Computed values

- HfTiS4 (P2_1/m): DFT (PBE) electron effective mass 0.47 mₑ
- NaI (Fm-3m): r2SCAN+D3(BJ) cell volume per atom 32.7 Å³ per atom; vs lab value: volume = 33.90 Å³/atom (diffraction)
- CaTiO3 (Pm-3m), on the lattice of CaSnO3: WC (remark: doubtful) reciprocal of the direction-averaged inverse hole effective mass 1.276 mₑ
- Ti12Pb2TlSn (P-6m2): r2SCAN meta-GGA cell volume per atom 18.2 Å³ per atom
- InBN2 (P-6m2): rev-vdW-DF2 (remark: without LO-TO splitting) highest phonon wavenumber at q = 0 (without LO–TO splitting) 874 1/cm
- InAlPSb (Pmm2): DFT (PBE) calculated energy gap 0.22 eV
- Ba2RuNbO6 (P4/mmm): PW91 total magnetic moment per atom 0.13 μB/atom
- Pt2CuAl2 (P3m1): LDA (VWN) density of states N(E) averaged over approximately E_F ± 0.2 eV 0.456 states/eV per atom
- NaLiB2O4 (I-4), ε_[110] = -2.4%, uniaxial: PET-OMat-S (machine-learned potential) cell volume per atom 8.1 Å³ per atom
- RbMgBi (P4/nmm), on the lattice of KMgBi: r2SCAN meta-GGA mean nearest-neighbour (NN) spacing 3.212 Å, average of the 9 shortest interatomic distances from the Rb site 3.778 Å
- PbSi9 (I-4m2): MACE-MPA-0 (machine-learned potential) bulk modulus K 73 GPa
- HfPdSi2 (Pmma): DFT (PBE) formation energy -0.52 eV atom⁻¹
- InN (Fm-3m), in the YN lattice: r2SCAN meta-GGA mean nearest-neighbour (NN) spacing 2.448 Å, average of the 6 shortest interatomic distances from the In site 2.448 Å
- Ge4Si3 (R3m), biaxial ε_∥ = -2.4%, (0001) plane: PET-MAD-S 1.6 (machine-learned potential) elastic strain energy 14.23 meV per atom, mean in-plane normal stress in the tension-positive convention -4.569 GPa
- L1₀-ordered AuAg, ε_[100] = -1.5%, uniaxial: PBE+D3(BJ) lowest zone-center optical phonon frequency (negative if imaginary) 98.06 1/cm
- LuIn3 (Pm-3m): rSCAN cell volume per atom 23.6 Å³ per atom; vs lab value: volume = 23.59 Å³/atom (diffraction)
- InAlO3 (P6_3/mmc), biaxial ε_∥ = +1%, (10-10) plane: DFT-LDA (remark: doubtful) reciprocal of the direction-averaged inverse hole effective mass 1.467 mₑ
- HgPbSeTe (R3m): LAK electron effective mass 0.07 mₑ
- W3S4Se2, atomically thin sheet, biaxial strain ε_∥ = +4.5%: DFT (PBEsol) mean nearest-neighbour (NN) spacing 2.455 Å, thickness between the outermost atoms 3.202 Å, smallest first-neighbour distance of sulfur 2.417 Å, first-shell S bond distance (max.) 2.440 Å
- WSeTe, atomically thin sheet: DFT-LDA EA 3.86 eV
- Pb4Se3Te (C2/m), biaxial ε_∥ = +0.75%, (100) plane: PET-MAD-S 1.6 (machine-learned potential) cell volume per atom 31.2 Å³ per atom
- alpha-Rh2O3, +1.5% equibiaxial strain in (10-10), other strain components zero: DFT (PBE) (remark: doubtful) electron effective mass 2.40 mₑ
- La2ScAlO6 (C2/m), +3% equibiaxial strain in (100), other strain components zero: DFT (PBEsol) reciprocal of the direction-averaged inverse hole effective mass 1.579 mₑ, elastic strain energy 27.61 meV per atom, mean in-plane normal stress in the tension-positive convention 11.46 GPa
- BaCdPF (P4/nmm), +4.5% biaxial strain in the (001) plane, other dimensions held: DFT-LDA mean nearest-neighbour (NN) spacing 2.675 Å, smallest first-neighbour distance of cadmium 2.714 Å, first-shell Cd bond distance (max.) 3.143 Å